DFT results

ordered MoSSe$_{0.5}$Te$_{0.5}$ (P3m1) (-1% [11$\bar{2}$0] uniaxial strain) was studied in PET-MAD-S 1.6+D3(BJ) (machine-learned potential), where its elastic strain energy equals 1.059 meV/atom and its uniaxial stress (tension positive) equals -1.720 GPa.
Mg3GaAlO6 (R3m) was studied in MACE-MPA-0 (machine-learned potential), where its lowest q = 0 optical phonon frequency ν$_{opt}$ (minus sign if imaginary) equals 77.88 cm-1.
When InN (Fm-3m) is measured, the bulk modulus is 170 GPa (rocksalt). Within DFT-LDA, B1 InN is found to have a bulk elastic modulus of 194 GPa.
Within DFT (PBEsol), sphalerite-type CdTe (biaxial ε$_∥$ = +0.75%, (001) plane) is found to have a lowest q = 0 optical phonon frequency ν$_{opt}$ (minus sign if imaginary) of 140.6 cm-1.
Measurements on Si0.5Ge0.5 (alloy, amorphous) find an optical gap of 1.45 eV (film, hydrogenated a-Si,Ge:H, about 50 at.% Ge, glow discharge, Tauc plot). Within PW91, ordered Si$_{0.5}$Ge$_{0.5}$ (Imm2) (-1.6% [100] uniaxial strain) is found to have a calculated band gap of 0.43 eV.
ordered WSe$_{1.75}$Te$_{0.25}$ (P3m1) (biaxial ε$_∥$ = +2%, (0001) plane) was studied in PET-OMAD-S+D3(BJ) (machine-learned potential), where its elastic strain energy equals 11.06 meV/atom and its mean in-plane stress σ$_∥$ (positive = tensile) equals 4.502 GPa.
Cs$_2$PdF$_6$ (Fm$\bar{3}$m) was studied in SevenNet-0+D3(BJ) (machine-learned potential), where its formation energy from the elements equals -2.12 eV atom⁻¹.
Within DFT (PBEsol), Ti3InN (Pm-3m) (at 1.5 GPa) is found to have an average volume per atom of 14.2 Å3/atom.
In experiments on BaBiO3 (C2/m), the volume is 16.42 Å³/atom (diffraction). Within PBE+D3(BJ), monoclinic BaBiO$_3$ (C2/m) is found to have an average volume per atom of 16.8 Å3/atom.
Mn$_5$FeSn$_2$ (Amm2) (+1% [010] uniaxial strain) was studied in DFT (PBEsol), where its lattice constant a equals 4.213 Å, its length of lattice vector b equals 5.423 Å, its c-axis length equals 9.252 Å, its mass density equals 8.924 g/cc, its average nearest-neighbour interatomic distance equals 2.483 Å and its shortest center-to-vertex distance in the Sn coordination polyhedron equals 2.684 Å.
Experiment gives unstrained SrZrO3 (Pnma) a volume of 13.79 Å³/atom (diffraction). tetragonal SrZrO3 (I4/mcm) (-1.2% biaxial strain in the (001) plane) was studied in rigid-ion Morse (force field), where its average volume per atom equals 13.9 Å3/atom.
Within DFT (PBE), CuZr (Pm$\bar{3}$m) ((111) in-plane biaxial strain of +3%, no out-of-plane cell relaxation) is found to have a density of states N(E) averaged over approximately E$_F$ ± 0.2 eV of 1.504 states/eV per atom, a Fermi velocity averaged over the Fermi surface of 2.637 10⁵ m/s, an elastic strain energy of 23.70 meV/atom and a mean in-plane stress σ$_∥$ (positive = tensile) of 6.899 GPa.